hybrid DFT (HSE06) gives BiSeO (I4/mmm) (+1% uniaxial strain parallel to [001]) a calculated lowest direct band-gap energy E_dir of 1.284 eV.
hybrid DFT (HSE06) predicts that wurtzite zinc telluride (P63mc) (+1.5% uniaxial strain parallel to [0001]) has a calculated lowest direct band-gap energy E_dir of 2.156 eV. When ZnTe (P63mc) is measured, the band gap is 2.3 eV (nanostructure, micro-photoluminescence of single nanowires at room temperature).
hybrid DFT (HSE06) predicts that InGaP2 (indium gallium phosphide) (P3m1) has a calculated lowest direct band-gap energy E_dir of 1.420 eV. In the lab, InGaP2 (alloy, F-43m) shows a band gap of 1.9 eV (295 K).
rVV10 predicts that TeOH2 (Pca21) has a calculated lowest direct band-gap energy E_dir of 1.137 eV.
DD-PBE0 predicts that BaTiP2O8 (P-3m1) has a calculated lowest direct band-gap energy E_dir of 5.313 eV.
rVV10 predicts that Ta3NbCo4Ge4 (P-43m) (+1% uniaxial strain along [110], other dimensions held) has a calculated lowest direct band-gap energy E_dir of 1.400 eV.
PBEsol+D3(BJ) predicts that akimotoite (magnesium metasilicate) (+1.5% uniaxial strain parallel to [0001]) has a calculated lowest direct band-gap energy E_dir of 6.188 eV. As measured, unstrained MgSiO3 (enstatite, Pbca) has a band gap of 8.8 eV (300 K, normal-incidence specular reflectance).
HSEsol+SOC predicts that IrPSe (P213) has a calculated lowest direct band-gap energy E_dir of 2.758 eV, a reciprocal of the direction-averaged inverse hole effective mass of 0.433 m₀, a VRH shear modulus G of 135.7 GPa, an isotropic Young's modulus in the Voigt–Reuss–Hill (VRH) scheme of 334.2 GPa, a stiffness matrix element C11 of 450.6 GPa and a stiffness matrix element C12 of 86.04 GPa.
AM05 predicts that cubic zinc(II) sulfide ((110) plane strained biaxially by +1%) has a calculated lowest direct band-gap energy E_dir of 2.023 eV. Measurements on unstrained ZnS (F-43m) find a band gap of 3.7 eV (295 K, optical transmission).
MS0 gives CdHgSTe (Pmm2) (remark: doubtful: the gap is so narrow that the bands may be crossed or inverted) a calculated lowest direct band-gap energy E_dir of 0.056 eV.
evGW0@r2SCAN gives ScAlN2 (P3m1) a calculated lowest direct band-gap energy E_dir of 4.901 eV.
DD-RSH-CAM gives Lu2Pb2O7 (lutetium lead oxide) (Fd-3m) a calculated lowest direct band-gap energy E_dir of 3.062 eV.
HSEsol predicts that MgCdSn2P2As2 (P1) (+3% [100] uniaxial strain, lateral dimensions fixed) has a calculated lowest direct band-gap energy E_dir of 1.061 eV, an E(ε) − E(0) of 6.327 meV atom⁻¹ and a σ (uniaxial, tension positive) of 2.585 GPa.
DD-RSH-CAM predicts that Cs2PbBr4 (cesium lead bromide) (C2/m) ((010) plane strained biaxially by -2%) has a calculated lowest direct band-gap energy E_dir of 5.035 eV.
hybrid DFT (HSE06) predicts that Sc5Y3N8 (scandium yttrium nitride) (P4mm) has a calculated lowest direct band-gap energy E_dir of 0.993 eV.
PBEsol+D3(BJ) gives MgCu2GeTe4 (I-42m) ((001) plane strained biaxially by +1.5%) (remark: doubtful: the gap is so narrow that the bands may be crossed or inverted) a calculated lowest direct band-gap energy E_dir of 0.124 eV.